## tetragonal AgCu2Pd3 (P4/mmm)
r2SCAN+SOC results
energy of formation: -0.1 eV/atom

## trigonal BiITe (P3m1)
RPA@r2SCAN results
energy of formation: -0.5 eV/atom
lab value: formation enthalpy = -82.58 kJ/mol (298 K, EMF data of Aliev and Babanly 2008)

## cubic AgRuSnZn (F-43m)
OFR2 results
energy of formation: 0.1 eV/atom

## rhombohedral HfSe6Ti2 (R-3)
DFT-LDA results
remark: doubtful: it includes the strain energy of another functional's geometry
energy of formation: -1.2 eV/atom

## Y2ZrN3 (I4/mmm)
DFT (PBEsol) results
energy of formation: -1.9 eV/atom

## tetragonal Al6AsP5 (P-4m2)
DFT-LDA results
remark: doubtful: it includes the strain energy of another functional's geometry
energy of formation: -0.6 eV/atom

## orthorhombic HfNbPd4 (Pmmm)
optB88-vdW results
remark: doubtful: it includes the strain energy of another functional's geometry
energy of formation: -0.6 eV/atom

## Zn4SnGeO8 (F-43m)
DFT (r2SCAN) results
energy of formation: -1.7 eV/atom

## tetragonal In2NiPdZn2Zr2 (P-4m2)
MACE-MPA-0 (machine-learned potential) results
energy of formation: -0.4 eV/atom

## monoclinic In2NbO8V (P2)
LAK results
remark: doubtful: it includes the strain energy of another functional's geometry
energy of formation: -2.4 eV/atom

## cubic Cu4MgY (F-43m)
hybrid DFT (HSE06) results
energy of formation: -0.2 eV/atom

## CuIn2 (R-3m)
DFT (PBEsol) results
energy of formation: 0.2 eV/atom

## rhombohedral Ge7Si3 (R3m)
hybrid DFT (HSE06) results
energy of formation: 0.0 eV/atom

## monoclinic Ca5O6Sr (C2/m)
DFT (PBEsol) results
energy of formation: -3.0 eV/atom

## BaAg2SnS2Se2 (C2)
PET-OMAD-S (machine-learned potential) results
energy of formation: -0.7 eV/atom

## MgTiPtCu (F-43m)
hybrid DFT (HSE06) results
energy of formation: -0.6 eV/atom